Simulation summary

We ran hybrid DFT (HSE06) on HfTiVN3 (P3m1) (remark: without LO-TO splitting) and found that its top zone-centre optical mode is 587 cm^-1.
When RuAl2 (I4/mmm) (-2.25% uniaxial strain along [110]) is calculated with DFT (PBEsol) (remark: without LO-TO splitting), the top zone-centre optical mode is 450 cm^-1.
When β-Ga2O3 ((001) in-plane biaxial strain of -2%) is calculated with DFT (r2SCAN) (remark: without LO-TO splitting), the top zone-centre optical mode is 773 cm^-1. Experimentally, Ga2O3 (C2/m) has a highest zone-centre phonon of 767 cm⁻¹ (at room temperature, by Raman scattering, on a single crystal).
We ran DFT (PBEsol) on TaCuSi2 (P4/nmm) (remark: without LO-TO splitting) and found that its top zone-centre optical mode is 386 cm^-1.
When CaGeO3 perovskite (Pnma) (+1% uniaxial strain along [001]) is calculated with DFT (r2SCAN) (remark: without LO-TO splitting), the top zone-centre optical mode is 790 cm^-1.
We ran hybrid DFT (HSE06) on Sr4ZnMg (P4/mmm) (remark: without LO-TO splitting) and found that its top zone-centre optical mode is 165 cm^-1.
When SrCdS2O8 (R-3) (on the lattice of SrMgS2O8) is calculated with DFT (PBEsol) (remark: without LO-TO splitting), the top zone-centre optical mode is 1161 cm^-1.
When HfMo2TiN2 (Pm) is calculated with DFT (PBEsol) (remark: without LO-TO splitting), the top zone-centre optical mode is 614 cm^-1.
When La2Rh (P-3m1) is calculated with PET-OMat-S (machine-learned potential) (remark: without LO-TO splitting), the top zone-centre optical mode is 132 cm^-1.
We ran hybrid DFT (HSE06) on WPdPt (Cmcm) ((100) in-plane biaxial strain of +3.6%) (remark: without LO-TO splitting) and found that its top zone-centre optical mode is 198 cm^-1.
We ran DFT (PBEsol) on CsPbBr3 (I4/mcm) (remark: without LO-TO splitting) and found that its top zone-centre optical mode is 155 cm^-1.
When SrZnGaGe2 (I-4m2) is calculated with hybrid DFT (HSE06) (remark: without LO-TO splitting), the top zone-centre optical mode is 224 cm^-1.
We ran hybrid DFT (HSE06) on BaSiN2 (I-42d) ((110) in-plane biaxial strain of +2.4%) (remark: without LO-TO splitting) and found that its top zone-centre optical mode is 994 cm^-1.
We ran DFT (r2SCAN) on BaCa3Se4 (P4/mmm) (remark: without LO-TO splitting) and found that its top zone-centre optical mode is 229 cm^-1.
We ran DFT (PBEsol) on Hg2Cu3S3Te2 (R3m) (remark: without LO-TO splitting) and found that its top zone-centre optical mode is 329 cm^-1.
When TiAu4 (I4/m) is calculated with DFT (r2SCAN) (remark: without LO-TO splitting), the top zone-centre optical mode is 202 cm^-1.
When Bi3SbS4Br4 (P1) ((100) in-plane biaxial strain of +2.4%) is calculated with rVV10 (remark: without LO-TO splitting), the top zone-centre optical mode is 292 cm^-1.
When SrCd2SnSi (I4mm) is calculated with DFT (PBEsol) (remark: without LO-TO splitting), the top zone-centre optical mode is 299 cm^-1.
We ran MACE-MPA-0 (machine-learned potential) on PtNi3O6 (R3) (remark: without LO-TO splitting) and found that its top zone-centre optical mode is 561 cm^-1.
When VW (Fd-3m) (+0.75% biaxial strain in the (111) plane) is calculated with PET-OMat-S (machine-learned potential) (remark: without LO-TO splitting), the top zone-centre optical mode is 279 cm^-1.
We ran EAM (force field) on TaPd2Ni (P4/mmm) ((001) in-plane biaxial strain of -2.4%) (remark: doubtful: it relaxed to a cell whose proportions differ from the given one's by over 8%; without LO-TO splitting) and found that its top zone-centre optical mode is 254 cm^-1.
When ScGaSe2O6F2 (Pm) (lattice fixed to that of LuScSe2O6F2) is calculated with DFT (PBEsol) (remark: without LO-TO splitting), the top zone-centre optical mode is 803 cm^-1.
When WSe3 (P21/c) is calculated with PET-MAD-S 1.6 (machine-learned potential) (remark: doubtful; without LO-TO splitting), the top zone-centre optical mode is 289 cm^-1.
We ran PET-MAD-S 1.6 (machine-learned potential) on In2GaAlS4 (I-4) (remark: without LO-TO splitting) and found that its top zone-centre optical mode is 441 cm^-1.